Task: estimate the DFT-PBEsol result for LiGe2 in R-3m.
Answer: energy of formation -0.14 eV/atom

Q: What does DFT-PBEsol give for Sr2UNiO6 in Fm-3m (remark: doubtful)?
A: The hole mass (harmonic mean over directions) is 2.139 m_e.

Task: estimate the hybrid DFT (HSE06) result for AgInGa5 in P4/mmm (biaxially strained by -2.4% in the (110) plane).
Answer: calculated band gap 0.00 eV

Task: estimate the MACE-MPA-0+D3(BJ) (machine-learned potential) result for orthorhombic perovskite calcium titanate.
Answer: volume 11.2 Å³/atom
Experimentally, it has a volume of 11.17 Å³/atom (diffraction).

Task: estimate the GLLB-SC result for chalcopyrite copper aluminum diselenide (+3% (100) biaxial strain, out-of-plane dimension fixed).
Answer: calculated smallest direct gap 2.279 eV
Experiment gives unstrained CuAlSe2 (I-42d) a band gap of 2.7 eV.

Q: What does DFT (r2SCAN) give for In5C3N in P63mc (-1.5% biaxial strain in the (10-10) plane)?
A: The energy relative to the unstrained cell is 4.558 meV/atom and the mean in-plane stress, positive in tension is -2.915 GPa.

Q: What does r²SCAN+D3(BJ)-ATM give for HfTiV2Se2Te6 in P1?
A: The calculated band gap is 0.00 eV.

Task: estimate the PET-OMat-S (machine-learned potential) result for Ni8SbP2 in C2/m.
Answer: volume 12.1 Å³/atom

Task: estimate the MACE-MPA-0 (machine-learned potential) result for gallium arsenide in P6_3/mmc.
Answer: volume 19.5 Å³/atom
In experiments on GaAs (F-43m), the volume is 22.59 Å³/atom (diffraction).

Q: What does DFT (r2SCAN) give for CaCoCu4O6 in Pmm2 (remark: doubtful)?
A: The density of states within about 0.4 eV of the Fermi level is 0.300 states/eV per atom, the spin polarisation near the Fermi level is -8.71 % and the largest spin moment on one atom is 2.650 μB.

Q: What does DFT (r2SCAN) give for Pd5Al in Pmmn?
A: The bulk modulus is 184 GPa.

Q: What does DFT-PBEsol give for LiAgNaTaTe4 in P222 (on the lattice of LiAgCuTaTe4) (remark: doubtful)?
A: The mean electron mass is 1.50 m_e.

Q: What does hybrid DFT (HSE06) give for Ag7Zn3 in C2/m (-3% biaxial strain in the (001) plane)?
A: The calculated band gap is 0.00 eV.

Task: estimate the rigid-ion Morse (force field) result for O3-lithium chromium oxide (uniaxially strained by -1.6% along [0001]) (remark: not the ground state).
Answer: energy relative to the unstrained cell 1.192 meV/atom and uniaxial stress, positive in tension -2.708 GPa

Q: What does CAM-B3LYP give for CuNb13O33 in C2/m (+4.5% (100) biaxial strain, out-of-plane dimension fixed) (remark: doubtful: the k-mesh, or the interpolation on it, may be too coarse)?
A: The calculated smallest direct gap is 6.037 eV.

Task: estimate the DFT-PBEsol result for Y2Fe2O5 in P42/m.
Answer: elastic constant C13 100.4 GPa, elastic constant C33 354.8 GPa, elastic constant C44 46.77 GPa, largest spin moment on one atom 1.809 μB, Poisson's ratio (Hill average) 0.323 and longitudinal speed of sound in a polycrystal 6.591 km/s

Task: estimate the mBEEF result for Rb2Li2ZrS4 in P1 (remark: doubtful: it includes the strain energy of another functional's geometry).
Answer: energy of formation -1.51 eV/atom

Task: estimate the DFT (LDA) result for VNbO5 in P4/nmm (remark: doubtful: it relaxed to a cell whose proportions differ from the given one's by over 8%).
Answer: energy of formation -2.66 eV/atom

Q: What does WC give for Ca4BiS2Cl in I4/mmm?
A: The bulk modulus is 46 GPa.

Q: What does optB86b-vdW give for USn in P6_3/mmc?
A: The net moment is 1.38 μB/atom.

Q: What does DFT-PBEsol give for VPt4Ge3 in I4/mmm?
A: The energy of formation is -0.23 eV/atom.

Task: estimate the hybrid DFT (HSE06) result for silver indium selenide in P4_2/m (uniaxially strained by -1% along [100]).
Answer: volume 38.0 Å³/atom
Measurements on unstrained AgInSe2 (I-42d) find a volume of 27.27 Å³/atom (diffraction).

Task: estimate the PET-MAD-S 1.6 (machine-learned potential) result for AuGaCl4 in I-4 (remark: doubtful: it relaxed to a cell whose proportions differ from the given one's by over 8%).
Answer: volume 28.3 Å³/atom

Q: What does hybrid DFT (HSE06) give for Au4MnTe4 in I-42m?
A: The volume is 27.7 Å³/atom.